crystal & symmetry & system & theory & remark & result & experiment \\
\hline
triclinic TaReS₄ & #2 & Br-on-S substitution (Br_S) (site 3 of 4), 1/24 substitution & r2SCAN+D3(BJ) & - & ΔE_sub 0.1 eV & - \\
rhombohedral Y₇CoI₁₂ & #148 & neutral Y vacancy (V_Y) (6-fold site), 40-atom supercell & r2SCAN & - & average outward relaxation of the first-neighbor shell around the defect 0.146 Å; largest displacement magnitude among host-lattice atoms 0.200 Å & - \\
monoclinic ZnAl₃(010) surface & #12 & 5.6 Å thick film & vdW-DF3-opt1 & - & work function Φ 4.4 eV & - \\
hexagonal Zr₂AuC & #194 & - & r2SCAN & - & cell length a 3.348 Å; lattice constant c 14.01 Å & - \\
PtTa₂Se₆ & - & neutral Pt-on-Se antisite defect (Pt_Se) (site 2 of 3) in a sheet, 27-atom supercell, referenced to the pure elements & r2SCAN & - & formation energy E_f 1.8 eV & - \\
orthorhombic Ba₅Ca(010) surface & #38 & 4.3 Å thick film & PBEsol & - & work function Φ 2.4 eV & - \\
orthorhombic Mg₅Rh₆Sn(010) surface & #65 & 13.1 Å thick film & r2SCAN+D3(BJ) & - & surface energy γ 2.2 J m⁻² & - \\
hexagonal Sc₆RuGe₂(101̄0) surface & #189 & 6.2 Å thick film & HSE06 & - & D(E) averaged from about 0.2 eV below to about 0.2 eV above EF 0.534 states/eV per atom & - \\
trigonal RhNi₂Te₆ & #162 & - & r2SCAN & - & volume 24 Å3/atom & - \\
orthorhombic ordered SrMg₀.₂₅Zn₀.₇₅ & #25 & Hf-on-Sr substitution (Hf_Sr) (next to 2 Mg and 5 Zn), 1/16 substitution & vdW-DF3-opt2 & - & D(E) averaged from about 0.4 eV below to about 0.4 eV above EF 0.903 states/eV per atom & - \\
alpha-Zn₃V₂O₈ & - & Au-on-Zn substitution (Au_Zn) (site 2 of 2), 1/6 substitution & HSE06 & - & ΔE_sub 4.8 eV & - \\
trigonal Sc₂Rh₃Ga(101̄0) surface & #164 & 7.6 Å thick film & r2SCAN & - & nearest-neighbor distance averaged over all atoms 2.581 Å; geometric slab thickness excluding atomic radii 6.439 Å; closest atom–atom distance 2.517 Å & - \\
cubic Laves phase YbCo₂ & - & - & PBEsol & doubtful & D(E) averaged from about 0.4 eV below to about 0.4 eV above EF 1.280 states/eV per atom; spin polarization near the Fermi level -49.36 % & - \\
tetragonal AlBAs₂(100) surface & #115 & 16.4 Å thick film & PBEsol & - & work function Φ 4.7 eV & - \\
hexagonal FeCo₇(112̄0) surface & #187 & 4.9 Å thick film & HSE06 & - & computed VBM–CBM gap 0.0 eV & - \\
β-NaFeO2-type MgSnN₂ & - & vanadium-on-Sn substitution, 1/8 substitution & r2SCAN & - & computed largest energy gap near the Fermi level 1.977 eV; computed occupied-unoccupied gap 0.000 eV & undoped MgSnN2 (alloy, Fm-3m): band gap = 2.3 eV \\